Calculated properties

Within MS-B86bl, a sheet of trigonal ordered ZrSe0.5Te1.5 (P-3m1) (3 layers) is found to have a theoretical bandgap of 0.0 eV.
Within DFT-PBEsol, monoclinic NiY2Ge6 (Pm) is found to have a DOS near E_F (about ±0.4 eV) of 0.276 states/eV per atom.
Within DFT-r2SCAN, rhombohedral TiWHf2C4 (R3m) is found to have a cell parameter a of 3.177 Å, a c-axis length of 31.04 Å, a volumetric mass density of 11.69 g cm⁻³, a mean nearest-neighbour distance of 2.228 Å and a minimum atomic pair distance r_min of 2.192 Å.
Within r2SCAN+D3(BJ), a neutral Ta-on-Sc antisite in ScTaO4 (P2/m) (24-atom cell, from the pure elements) is found to have a formation energy E_f of 4.6 eV.
Within DFT-PBEsol, triclinic Ga2Au8Sb (P-1) is found to have a DOS near E_F (about ±0.4 eV) of 0.292 states/eV per atom.
The Cl(Cu) defect in rhombohedral CuLaO3 (R-3c) (1 in 8) was studied in r2SCAN-L (remark: doubtful: it includes the strain energy of another functional's geometry), where its energy of substitution equals 5.0 eV.
monoclinic ordered PtS1.5Se0.5 (Cm) was studied in r2SCAN-L (remark: doubtful: it includes the strain energy of another functional's geometry), where its E_f equals -0.4 eV atom⁻¹.
Within r2SCAN+SOC, Pt4ZnAu3 (Fmm2) is found to have a cell volume per atom of 16 Å³/atom.
A-type lutetium oxide (P-3m1) was studied in DFT-PBEsol, where its K_0 equals 163 GPa. Experiment gives Lu2O3 (Mn2O3 type, Ia-3) a bulk modulus of 138.96 GPa (polycrystal, 293 K, isothermal, 96% dense, resonance).
orthorhombic PtMg2Sr (Cmcm) was studied in DFT-PBEsol, where its K_0 equals 45 GPa.
Within DFT-r2SCAN, a neutral S vacancy (site 1 of 3) in La3VAlS7 (P63) (24-atom cell) (remark: not the ground state) is found to have a M_tot per cell of 6 μB and a largest local magnetic moment (spin contribution) of 2.441 μB.
Within DFT-HSE06, the Ga(B) defect in rhombohedral SrB2PtO6 (R-3) (1 in 8) is found to have a theoretical largest gap near E_F of 3.796 eV and a theoretical E_LUMO − E_HOMO of 3.796 eV.
Within PBE0, the Pb(Ge) defect in monoclinic CdCu2GeSe2Te2 (C2) (1 in 4) (remark: doubtful) is found to have a theoretical largest gap near E_F of 0.986 eV.
V3GeO8 (Immm) was studied in DFT-PBEsol, where its cell volume per atom equals 10 Å³/atom.
orthorhombic Na3Ba2CaSb2Bi (Amm2) was studied in DFT (LDA) (remark: doubtful: it includes the strain energy of another functional's geometry), where its Na3Ba3Sb2Bi–Na3Ca3Sb2Bi mixing energy (P-62m endmembers as reference) equals 2.957 meV per atom.
Within DFT-r2SCAN, tetragonal Au2AsPO8 (P-4) (remark: doubtful) is found to have a conduction-band effective mass of 6.16 mₑ.
The neutral Sn(S) defect in rhombohedral Sn2CuSeS3 (R-3m) (28-atom cell) was studied in DFT-r2SCAN, where its maximum atomic displacement in the host lattice equals 0.483 Å.
MgLaGa2Al (I-4m2) was studied in rev-vdW-DF2, where its DOS near E_F (about ±0.2 eV) equals 0.500 states/eV per atom.
Within DFT-HSE06, the (100) surface of SrNi2Sb2 (P4/nmm) (8.9 Å film) is found to have a work function of 4.0 eV.
Within HISS, the Au(Sn) defect in 4H-tin disulfide (P63mc) (1 in 18) (remark: doubtful) is found to have a theoretical largest gap near E_F of 1.403 eV. In the lab, undoped SnS2 (4-layer polytype, P63mc) shows a band gap of 2.22 eV (optical absorption).
rhombohedral La3SeO3 (R-3) was studied in DFT-HSE06, where its theoretical largest gap near E_F equals 2.706 eV and its theoretical E_LUMO − E_HOMO equals 0.696 eV.
A (101)-oriented surface of tetragonal Rh4IrNb5 (P4/mmm) (5.6 Å film) was studied in EV93, where its theoretical bandgap equals 0.0 eV.
Within DFT-PBEsol, the neutral Ni(Ti) defect in tetragonal NiTiBaP2 (I-4m2) (25-atom cell) (remark: doubtful) is found to have a M_tot per cell of 0.295 μB and a largest local magnetic moment (spin contribution) of 0.052 μB.
A (0001)-oriented surface of rhombohedral Sn3Cu2 (R-3c) (5.2 Å film) was studied in DFT-PBEsol, where its work function equals 4.1 eV.